formula; symmetry; case; theory; calculated band gap [eV]; experimental value
Y2S2Te; P-3m1, no. 164; -; DD-PBE0; 2.34; -
half-Heusler PtTiGe; -; biaxially strained by +1.6% in the (001) plane; RS-DDH; 1.14; -
Na2FeBr4; Cmmm; -; HISS; 5.12; -
In7As2Sb5; R3m, no. 160; +0.75% uniaxial strain parallel to [11-20]; revPBE0; 0.38; -
BiRbFr2F6; Fm-3m, no. 225; -; HSE12; 6.34; -
Al2Ga2BP5; R3m, no. 160; -; r²SCAN; 1.14; -
GaAuSe2; P1, no. 1; with the lattice vectors of AuGaTe2; rVV10; 0.83; -
Y2TaNbO8; P2; -; HSE06; 5.26; -
Pt5Si; P-1, no. 2; -; N12; 0.00; -
LaIrGaN; P4/nmm; -; HSE06; 0.00; -
Zr3TaC2N2; Cmmm, no. 65; -; GGA-PBEsol; 0.00; -
FePdPt2; P4/mmm; +0.75% uniaxial strain along [110]; HSE06; 0.00; -
ordered ScAl0.5Ga0.5WO6; P-3, no. 147; -; HSE06; 3.69; -
barium disulfide; I4/mcm, no. 140; -; TPSS; 1.60; BaS2 (C2/c): band gap 2.7 eV (film, 295 K, optical transmission)
Cu2YGaS4; I-4; on the lattice of Cu2InGaS4; HSE06; 2.72; -
SbN2SeS; C2/m, no. 12; -; HSE06+D3(BJ); 0.00; -
Ta3NbCr8; P-4m2; -; HSE06; 0.00; -
PdPtAgTa; I-4m2, no. 119; -; HISS; 0.00; -
ordered Ta0.25Nb0.75Mo; Pmmm, no. 47; -; HISS; 0.00; -
YAu5; P6/mmm; -; GGA-PBEsol; 0.00; -
Hf3SiO8; I-42m, no. 121; with the lattice vectors of Hf3GeO8; r²SCAN; 5.06; -
HgAl2Se2; C2/m; -; evGW@r2SCAN; 2.25; -
Sn3NbS7Se; P3m1, no. 156; -; TPSS; 0.00; -
TaPd; P4/mmm; -; r2SCAN+D3(BJ)-ATM+SOC; 0.00; -